Calculated properties

GGA-PBEsol run on La₃Ni₂S₆ (space group I4/mmm), +2.4% biaxial strain in the (001) plane finished: D(E) averaged from about 0.4 eV below to about 0.4 eV above E_F = 0.547 states/eV per atom, energy relative to the unstrained structure = 13.17 meV/atom, avg. in-plane stress (+ = tension) = 3.935 GPa
r2SCAN+rVV10 run on TaN (space group P6₃mc) finished: D(E) averaged from about 0.2 eV below to about 0.2 eV above E_F = 0.182 states/eV per atom
GGA-PBEsol run on hcp Ni, -3% biaxial strain in the (10-10) plane, other dimensions held finished: average distance from each atom to its closest neighbor = 2.370 Å, shortest Ni nearest-neighbour distance = 2.370 Å, longest Ni–X distance (X = first-shell neighbor) = 2.425 Å
RS-DDH run on AgScF₄ (space group P4/mmm) finished: calculated lowest direct bandgap = 6.226 eV, median energy of optical transitions = 13.38 eV
GGA-PBEsol run on InSc₂CSn (space group P4/mmm) finished: atomic volume = 18.5 Å^3/atom
SOGGA run on Ba2SrV2O8 (space group R-3m) finished: calculated VBM–CBM gap = 3.77 eV
WC run on rock-salt YSe (space group Fm3̄m), at 4.5 GPa finished: D(E) averaged from about 0.2 eV below to about 0.2 eV above E_F = 0.463 states/eV per atom, average v_F = 8.920 10⁵ m/s
HSE run on ordered Ba₀.₇₅Ca₀.₂₅O (space group Cmmm) finished: calculated VBM–CBM gap = 3.18 eV
HSE run on Cs2PdTe2 (space group Immm) finished: calculated VBM–CBM gap = 1.23 eV
r²SCAN run on ordered Ba₀.₅Ca₀.₅RuO₃ (space group Pmn2₁), at 2.5 GPa finished: longest Ba–X distance (X = first-shell neighbor) = 3.007 Å, relative volume change = -1.286 %
GGA-PBEsol run on Pb₇STe₆ (space group C2/m), -0.5% biaxial strain in the (001) plane (remark: doubtful) finished: electron effective mass = 0.12 mₑ
r²SCAN run on In5GaP4Sb2 (space group Pmm2), +1.6% biaxial strain in the (010) plane finished: lattice parameter a = 4.230 Å, unit-cell parameter b = 4.343 Å, lattice constant c = 18.43 Å, theoretical density = 4.959 g/cm3, average distance from each atom to its closest neighbor = 2.610 Å, shortest P nearest-neighbour distance = 2.464 Å
r²SCAN run on scheelite HfGeO₄ finished: calculated lowest direct bandgap = 5.065 eV
rVV10 run on NpPt₂Ge₂ (space group I4/mmm) (remark: not the ground state; doubtful: it relaxed to a cell whose proportions differ from the given one's by over 8%) finished: ΔE_f = -0.48 eV atom⁻¹
BEEF-vdW run on NbPd₃Zn₂ (space group P4/mmm) finished: atomic volume = 15.4 Å^3/atom
r²SCAN run on UCu2Si2 (space group I4/mmm) finished: atomic volume = 15.9 Å^3/atom; vs observed: volume 15.75 Å³/atom (diffraction)